DFT results

compound; symmetry; system; theory; remark; result; measured
AgAlY; P-62m, no. 189; (10-10)-oriented surface, 12.4 Å slab; vdW-DF3-opt2; -; work function 3.48 eV; -
Ba6Mo3O18W; R3, no. 146; -; GAM; doubtful: it includes the strain energy of another functional's geometry; formation energy from the elements -2.21 eV atom⁻¹; -
Pt2InGa3; Pn-3m; -; N12; -; formation energy from the elements -0.49 eV atom⁻¹; -
VWSn; I4/mmm; (110) surface, 8.9 Å film; PET-OMat-S (machine-learned potential); -; surface energy 1.73 J/m²; -
CaGe3Zn4; P4/mmm, no. 123; Sn-on-Ge substitution (Sn_Ge) (8-fold site), 1 in every 12 substituted; PBEsol; -; near-Fermi-level density of states (DOS, window half-width ≈ 0.4 eV) 0.209 states/eV per atom; -
PtSbTe; P213, no. 198; (001)-oriented surface, 13.1 Å slab; rev-vdW-DF2; -; work function 4.74 eV; -
Ca2O4Sn; Pbam, no. 55; Rh-on-Ca substitution (Rh_Ca), 1 in every 8 substituted; PBEsol; -; substitution energy E_sub 7.61 eV; -
Ba2YInAg2S2Se4; C2/m; -; MACE-MPA-0 (machine-learned potential); -; "Hill shear modulus 19.90 GPa; modulus of elasticity (Hill average) 50.66 GPa; largest normal-mode wavenumber at the simulation cell's Brillouin-zone center 232.2 1/cm; isotropic Poisson ratio (VRH) 0.273; longitudinal sound speed in the polycrystalline material 3.364 km s⁻¹; S-wave velocity of the polycrystalline material 1.880 km s⁻¹"; -
PtS2; Fd-3m, no. 227; -; PBEsol; -; formation energy from the elements -0.43 eV atom⁻¹; PtS2 (P-3m1): formation enthalpy = -110 kJ/mol, or -0.381 eV per atom (at 298 K)
Hg3Se2Te; Cc; -; PBEsol; -; computed E_gap (HOMO-LUMO) 0.025 eV; -
Ag4Al; I4/m, no. 87; (110)-oriented surface, 9.0 Å slab; r²SCAN; doubtful; work function 4.01 eV; -
Ti2TaCu6; P6/mmm; Li substituting for Cu, 5.56% Li; HSE06; -; near-Fermi-level density of states (DOS, window half-width ≈ 0.4 eV) 0.456 states/eV per atom; -
Mo4S2Se5Te; Pm; neutral Se-on-S antisite (site 2 of 2), 24-atom cell; RS-DDH; -; "computed largest E_g near the Fermi energy 1.059 eV; computed E_gap (HOMO-LUMO) 1.059 eV"; -
Al3AuLa2Pd4; P-4m2, no. 115; neutral Au antisite on the Al site (Au_Al) (5-fold site), 40-atom host supercell; r²SCAN+SOC; -; near-Fermi-level density of states (DOS, window half-width ≈ 0.4 eV) 0.559 states/eV per atom; -
Br3INa; P-1, no. 2; (001)-oriented surface, 16.1 Å slab; TM; -; electron affinity χ 4.69 eV; -
N2TiW; P3m1, no. 156; O-on-N substitution (O_N) (next to 1 Ti and 3 W), doped with 25% oxygen; PBEsol+SOC; -; near-Fermi-level density of states (DOS, window half-width ≈ 0.4 eV) 0.528 states/eV per atom; -